Mg3RuPd2InGe2 (space group Amm2) | GGA-PBEsol | volume per atom 17 Å³/atom
ordered BaIn$_{0.5}$Al$_{0.5}$ (space group R3m) | r²SCAN | volume per atom 45 Å³/atom
1T-TiS2 (space group P-3m1) | LDA | volume per atom 17 Å³/atom; vs lab value: volume = 19.14 Å³/atom (diffraction)
V4ZnAlC2 (space group P-6m2), +1% uniaxial strain along [1-100] | CHGNet 0.3.0 (machine-learned potential) | volume per atom 12 Å³/atom
Pb$_4$TiRuO$_8$ (space group Cmmm) | MACE-MPA-0 (machine-learned potential) | volume per atom 14 Å³/atom
C$_7$H$_8$N$_4$S (space group P2$_1$) | r²SCAN+D3(BJ) (remark: doubtful: the cell isn't fully relaxed) | volume per atom 10 Å³/atom; vs lab value: volume = 10.49 Å³/atom (296 K, diffraction)
SrCaNi8Sn4 (space group I422) | SevenNet-0 (machine-learned potential) | volume per atom 17 Å³/atom
Ba2IrPtO6 (space group P-3m1) | GGA-PBEsol | volume per atom 15 Å³/atom
C$_{17}$H$_{15}$NO$_4$ (space group P1), at 6 GPa | rVV10 (remark: doubtful: the cell isn't fully relaxed) | volume per atom 8 Å³/atom; vs lab value: C17H15NO4 (P1) at ambient pressure: volume = 10.02 Å³/atom (293 K, diffraction)
WMo$_5$N$_3$ (space group P3m1), +1% biaxial strain in the (0001) plane | HSE06 | volume per atom 12 Å³/atom
C$_{30}$H$_{16}$N$_9$ (space group P-1) | rVV10 | volume per atom 11 Å³/atom; vs lab value: volume = 11.43 Å³/atom (100 K, diffraction)
KSc$_2$Br$_6$ (space group P-31m) | GGA-PBEsol | volume per atom 33 Å³/atom
ScPt$_6$Bi (space group P4/mmm) | r²SCAN | volume per atom 17 Å³/atom
IrSi$_2$ (space group Fm-3m) | BEEF-vdW | volume per atom 16 Å³/atom
NaTbSe$_2$ (space group R-3m), -3% biaxial strain in the (11-20) plane | MACE-MPA-0 (machine-learned potential) | volume per atom 25 Å³/atom
Y$_2$SnTe$_4$ (space group Cm), at 0.5 GPa | PET-OMat-S (machine-learned potential) | volume per atom 35 Å³/atom